Computed values

GGA-PBEsol gives LiBSiS₄ (I4̄) a volume per atom of 18 Å^3/atom. TM gives CaLaAl2Si2 (P-3m1) a volume per atom of 22 Å^3/atom. r²SCAN predicts that RhCu₅ (Cmmm) has a volume per atom of 12 Å^3/atom. GGA-PBEsol gives ScNbO4 (Cmc21) a volume per atom of 13 Å^3/atom. GGA-PBEsol gives Au₃NbSe₂STe (Cm) a volume per atom of 27 Å^3/atom. HSE predicts that BaRaPd₂O₆ (P3m1) has a volume per atom of 15 Å^3/atom. DFT-LDA gives Au5Ag (P4/mmm) a volume per atom of 17 Å^3/atom. GGA-PBEsol gives RhCu₃ (P6̄m2) a volume per atom of 12 Å^3/atom. GGA-PBEsol gives MgLa₄Ga (P4/mmm) a volume per atom of 29 Å^3/atom. PET-OMAD-S (machine-learned potential) predicts that WPt₅ (P2/m) has a volume per atom of 15 Å^3/atom. Experiment gives AgAlSe2 (I-42d) at ambient pressure a volume of 23.83 Å³/atom (diffraction). r²SCAN gives chalcopyrite AgAlSe₂ (I4̄2d) (external pressure of 1.5 GPa) a volume per atom of 24 Å^3/atom. In the lab, Ba3BPO3 (P63/mmc) shows a volume of 22.13 Å³/atom (diffraction). r²SCAN predicts that Ba₃BPO₃ (P6₃/mmc) has a volume per atom of 22 Å^3/atom. r²SCAN predicts that Cu3Ni (R-3m) has a volume per atom of 11 Å^3/atom. rVV10 predicts that SnGe₃O₆ (R3) (external pressure of 1.5 GPa) has a volume per atom of 14 Å^3/atom. Experimentally, CrCoGe (P63/mmc) has a volume of 12.43 Å³/atom (300 K, diffraction). PET-OMat-S (machine-learned potential) predicts that CrCoGe (P6₃/mmc) has a volume per atom of 12 Å^3/atom. MS-B86bl predicts that Y₆ZnAg (I4/mmm) has a volume per atom of 29 Å^3/atom.